HfTiO4 (I-4m2), -0.8% biaxial strain in the (001) plane; PBEsol; lattice constant a 3.854 Å; lattice constant c 10.15 Å; density 6.396 g/cm³; mean distance to the nearest neighbour 1.975 Å; shortest distance from Hf to its first shell of neighbours 2.008 Å; longest distance from Hf to its first shell of neighbours 2.152 Å; vs measured: unstrained HfTiO4 (Pbcn): density = 7.21 g/cm³
Au4SnSb (R3), at 4 GPa; r2SCAN; lattice constant a 5.502 Å; lattice constant c 13.76 Å; density 14.20 g/cm³; mean distance to the nearest neighbour 2.836 Å; shortest distance from Sb to its first shell of neighbours 2.839 Å; longest distance from Sb to its first shell of neighbours 3.600 Å
FeNdP3 (Pbcm, No. 57); PBE; lattice constant a 12.03 Å; lattice constant b 5.182 Å; lattice constant c 5.309 Å
Cu3Fe (P4/mmm, No. 123); PBE; lattice constant a 2.541 Å; lattice constant c 7.376 Å; density 8.596 g/cm³; mean distance to the nearest neighbour 2.541 Å
SnGeO4 (P-3m1, No. 164), +1% biaxial strain in the (0001) plane; rVV10; lattice constant a 3.145 Å; density 5.553 g/cm³; mean distance to the nearest neighbour 2.069 Å; shortest distance from Sn to its first shell of neighbours 2.106 Å; longest distance from Sn to its first shell of neighbours 2.106 Å; strain normal to the (0001) plane -0.832 %
Mn6AlGaC2 (Fm-3m), -1.6% uniaxial strain along [111]; PBE; lattice constant a 7.608 Å; density 6.796 g/cm³; mean distance to the nearest neighbour 2.056 Å; shortest distance from Al to its first shell of neighbours 2.671 Å; longest distance from Al to its first shell of neighbours 2.708 Å; mean transverse strain 0.491 %
MoTaS4 (P-6m2, No. 187), at 3 GPa; PBE+D3(BJ); lattice constant a 3.198 Å; lattice constant c 11.65 Å; density 6.521 g/cm³; mean distance to the nearest neighbour 2.422 Å; shortest distance from Mo to its first shell of neighbours 2.403 Å; longest distance from Mo to its first shell of neighbours 2.403 Å
shandite-type Sn2Co3S2, -2% biaxial strain in the (11-20) plane; PBEsol; lattice constant a 5.240 Å; lattice constant c 12.71 Å; density 7.739 g/cm³; mean distance to the nearest neighbour 2.266 Å; shortest distance from S to its first shell of neighbours 2.125 Å; longest distance from S to its first shell of neighbours 2.135 Å; vs measured: unstrained Sn2Co3S2 (rhombohedral, R-3m): a = 5.37 Å, density = 7.25 g/cm³ (298 K, calculated from X-ray cell)
CoO (R3m), -3% biaxial strain in the (0001) plane; PBEsol; lattice constant a 3.045 Å; lattice constant c 7.693 Å; density 6.043 g/cm³; mean distance to the nearest neighbour 1.857 Å; strain normal to the (0001) plane 3.474 %; vs measured: unstrained CoO (NaCl structure, Fm-3m): density = 6.438 g/cm³
Ga7P6As (Imm2, No. 44), +2% uniaxial strain along [100]; PBE; lattice constant a 3.997 Å; lattice constant b 27.41 Å; lattice constant c 5.488 Å; density 4.137 g/cm³; mean distance to the nearest neighbour 2.391 Å; shortest distance from Ga to its first shell of neighbours 2.379 Å
ZrHfN2 (C2/m, No. 12), +2.4% biaxial strain in the (010) plane; PBEsol; lattice constant a 10.86 Å; lattice constant b 3.144 Å; lattice constant c 5.686 Å; density 10.35 g/cm³; mean distance to the nearest neighbour 2.256 Å; shortest distance from Zr to its first shell of neighbours 2.281 Å
TiZrHf2O8 (R3m, No. 160), at 6 GPa; r2SCAN; lattice constant a 3.530 Å; lattice constant c 34.11 Å; density 8.448 g/cm³; mean distance to the nearest neighbour 2.116 Å; shortest distance from O to its first shell of neighbours 2.006 Å; longest distance from O to its first shell of neighbours 2.478 Å
Cu2Ni2Co (R3m, No. 160), -1% biaxial strain in the (0001) plane; PBEsol; lattice constant a 2.442 Å; lattice constant c 30.69 Å; density 9.534 g/cm³; mean distance to the nearest neighbour 2.433 Å; shortest distance from Cu to its first shell of neighbours 2.442 Å; longest distance from Cu to its first shell of neighbours 2.521 Å
CdK4P2 (R-3m, No. 166), +1% uniaxial strain along [0001]; LDA; lattice constant a 5.500 Å; lattice constant c 26.74 Å; density 2.351 g/cm³; mean distance to the nearest neighbour 2.859 Å; shortest distance from P to its first shell of neighbours 2.375 Å; longest distance from P to its first shell of neighbours 2.375 Å; vs measured: unstrained CdK4P2 (R-3m): a = 5.681 Å (single crystal, single-crystal X-ray diffraction)
LaSi2TaO8 (I-4m2, No. 119); PBEsol; lattice constant a 6.866 Å; lattice constant c 5.977 Å; density 5.940 g/cm³; mean distance to the nearest neighbour 1.743 Å
InAs (Pa-3, No. 205); LDA; lattice constant a 7.334 Å; density 6.389 g/cm³; mean distance to the nearest neighbour 2.596 Å; vs measured: InAs (zincblende, F-43m): density = 5.67 g/cm³ (300 K)
wurtzite LiF (P6_3mc, No. 186), -2% biaxial strain in the (11-20) plane; PBEsol; lattice constant a 3.070 Å; lattice constant c 4.705 Å; density 2.196 g/cm³; mean distance to the nearest neighbour 1.854 Å; shortest distance from Li to its first shell of neighbours 1.854 Å; longest distance from Li to its first shell of neighbours 1.869 Å; vs measured: unstrained LiF (Fm-3m): density = 2.639 g/cm³ (single crystal, 298 K)
Ga3NAs2 (P3m1, No. 156), +1% uniaxial strain along [0001]; PBE; lattice constant a 3.799 Å; lattice constant c 9.475 Å; density 5.229 g/cm³; mean distance to the nearest neighbour 2.236 Å; shortest distance from N to its first shell of neighbours 1.968 Å; longest distance from N to its first shell of neighbours 1.968 Å
SiO2 (C2/c, No. 15); PBE; lattice constant a 8.950 Å; lattice constant b 5.001 Å; lattice constant c 8.982 Å; density 2.142 g/cm³; mean distance to the nearest neighbour 1.631 Å; β of the conventional cell 112.0 °; vs measured: SiO2 (hexagonal): density = 2650 kg/m³ (298 K)
Ga2PAs (Pmn21); PBEsol; lattice constant a 3.910 Å; lattice constant b 6.772 Å; lattice constant c 6.438 Å; density 4.780 g/cm³; mean distance to the nearest neighbour 2.376 Å
Ba2Si3Ge (Imm2, No. 44), +3% uniaxial strain along [010]; PBEsol; lattice constant a 4.498 Å; lattice constant b 4.856 Å; lattice constant c 14.16 Å; density 4.633 g/cm³; mean distance to the nearest neighbour 2.673 Å; shortest distance from Si to its first shell of neighbours 2.333 Å
MoV3O6 (R3, No. 146), -1.2% uniaxial strain along [0001]; PBE (remark: doubtful); lattice constant a 4.883 Å; lattice constant c 14.67 Å; density 5.670 g/cm³; mean distance to the nearest neighbour 1.972 Å; shortest distance from Mo to its first shell of neighbours 2.056 Å; longest distance from Mo to its first shell of neighbours 2.115 Å
MnP-type PtGe; PBEsol; lattice constant a 5.740 Å; lattice constant b 3.702 Å; lattice constant c 6.090 Å; density 13.74 g/cm³; mean distance to the nearest neighbour 2.487 Å; shortest distance from Ge to its first shell of neighbours 2.487 Å; vs measured: a = 5.732, b = 3.701, c = 6.088 Å (diffraction, on the paper's own axes)
HfMn3K2F12 (R-3m, No. 166); PBE+U; lattice constant a 7.612 Å; lattice constant c 20.05 Å
delta-MoN (P6_3mc, No. 186); PBE+D3(BJ); lattice constant a 5.697 Å; lattice constant c 5.631 Å; density 9.227 g/cm³; mean distance to the nearest neighbour 2.136 Å; shortest distance from Mo to another atom 2.121 Å; vs measured: a = 5.725, c = 5.608 Å (hexagonal, superstructure cell with doubled axes); MoN (hexagonal): density = 9.2 g/cm³ (298 K)
Nb5TaAs2P4 (Imm2, No. 44), +0.5% uniaxial strain along [001]; PBEsol; lattice constant a 3.335 Å; lattice constant b 3.366 Å; lattice constant c 34.41 Å; density 7.903 g/cm³; mean distance to the nearest neighbour 2.532 Å; shortest distance from Ta to its first shell of neighbours 2.524 Å
CoCr3Ag4O8 (C2/m, No. 12); PBE+U; lattice constant a 10.40 Å; lattice constant b 6.034 Å; lattice constant c 7.125 Å; β of the conventional cell 119.2 °
Ru4NbTaTi2 (P4/mmm, No. 123), +1% biaxial strain in the (001) plane; PBEsol; lattice constant a 4.419 Å; lattice constant c 6.126 Å; density 10.74 g/cm³; mean distance to the nearest neighbour 2.686 Å; shortest distance from Ru to its first shell of neighbours 2.684 Å; longest distance from Ru to its first shell of neighbours 2.693 Å
TiSrO3 (Imma, No. 74), -1.6% biaxial strain in the (001) plane; PBE; lattice constant a 5.481 Å; lattice constant b 7.743 Å; lattice constant c 5.637 Å; density 5.095 g/cm³; mean distance to the nearest neighbour 2.088 Å; shortest distance from Ti to its first shell of neighbours 1.947 Å; vs measured: unstrained TiSrO3 (Pm-3m): density = 5.04 g/cm³
Mn2HfSr3O9 (P-3m1, No. 164); PBE+U; lattice constant a 5.609 Å; lattice constant c 14.00 Å
α-PbO2-type MgH2, +1% biaxial strain in the (001) plane; PBE; lattice constant a 4.541 Å; lattice constant b 5.486 Å; lattice constant c 4.893 Å; density 1.434 g/cm³; mean distance to the nearest neighbour 1.924 Å; shortest distance from Mg to its first shell of neighbours 1.924 Å; vs measured: MgH2 (Pbcn): a = 4.521, b = 5.438, c = 4.934 Å (295 K, powder diffraction, on the paper's own axes); unstrained MgH2 (P42/mnm): density = 1.38 g/cm³
Sn4S7Se (Cm), -1% uniaxial strain along [001]; PBE+D3(BJ); lattice constant a 13.32 Å; lattice constant b 3.699 Å; lattice constant c 12.64 Å; density 4.717 g/cm³; mean distance to the nearest neighbour 2.581 Å; shortest distance from Se to its first shell of neighbours 2.686 Å